Calculated properties

Calculations on neutral N_i in Al6P5N (P31m, no. 157) (calculated in a cell of 36 atoms) with rSCAN yield a theoretical widest gap near the Fermi level of 0.860 eV and a theoretical gap between filled and empty levels of 0.860 eV. Calculations on seifertite (SiO2) (Pbcn, no. 60) with HSE06@PBE yield a theoretical widest gap near the Fermi level of 7.312 eV and a theoretical gap between filled and empty levels of 7.312 eV. Experimentally, SiO2 (amorphous, fused silica) has a band gap of 9.0 eV (298 K). Calculations on spinel Cr2CdO4 with DFT (PBEsol) yield a theoretical widest gap near the Fermi level of 0.845 eV and a theoretical gap between filled and empty levels of 0.845 eV. With HSEsol, we obtain for InTe (R3m, no. 160) (with +1.2% equibiaxial strain applied parallel to (0001)) a theoretical widest gap near the Fermi level of 0.383 eV and a theoretical gap between filled and empty levels of 0.383 eV. Measurements on unstrained InTe (I4/mcm) find a band gap of 0.22 eV (polycrystal, optical absorption). Calculations on Sc2Y2Si2O9F (P1, no. 1) (near configuration) with HSE03 yield a theoretical widest gap near the Fermi level of 3.485 eV and a theoretical gap between filled and empty levels of 3.485 eV. With DFT-LDA, we obtain for neutral V_B in w-BN (calculated in a cell of 48 atoms) a theoretical widest gap near the Fermi level of 4.528 eV and a theoretical gap between filled and empty levels of 0.309 eV. In the lab, undoped BN (hexagonal, P63/mmc) shows a band gap of 5.95 eV. Calculations on a neutral P-on-Ga antisite in zinc-blende GaP (F-43m) (32-atom cell) with HSE06@PBE yield a theoretical widest gap near the Fermi level of 0.958 eV and a theoretical gap between filled and empty levels of 0.524 eV. Measurements on undoped GaP (sphalerite, F-43m) find a band gap of 2.24 eV (298 K). Calculations on Sn_As in Al4P2AsSb (Pm, no. 6) (1 of 4 replaced) with DFT (PBE) yield a theoretical widest gap near the Fermi level of 0.349 eV and a theoretical gap between filled and empty levels of 0.000 eV. With PW91, we obtain for a neutral Mg vacancy (site 1 of 3) in MgZnO2 (P3m1) (36-atom cell) (remark: doubtful: the moment doesn't fit the electron count, so bands are partly filled on this k-mesh) a theoretical widest gap near the Fermi level of 1.798 eV and a theoretical gap between filled and empty levels of 0.000 eV. Experiment gives Mg0.5Zn0.5O (alloy) a band gap of 4.5 eV (film, metastable solid solution). Calculations on CdAs2O6 (P-31m, no. 162) with r2SCAN+rVV10 yield a theoretical widest gap near the Fermi level of 2.742 eV and a theoretical gap between filled and empty levels of 2.742 eV. With TPSS, we obtain for P substituting for C in 2H-SiC (P63mc) (1 in 24) a theoretical widest gap near the Fermi level of 2.020 eV and a theoretical gap between filled and empty levels of 0.000 eV. Experiment gives undoped SiC (2H, P63mc) a band gap of 3.3 eV. Calculations on kesterite ZnCu2GeSe4 with PBE0 (remark: doubtful: the step to a band edge, which was taken from another method's bands, may not hold here) yield a theoretical widest gap near the Fermi level of 1.674 eV and a theoretical gap between filled and empty levels of 1.674 eV. Experiment gives it a band gap of 1.38 eV (powder, diffuse reflectance).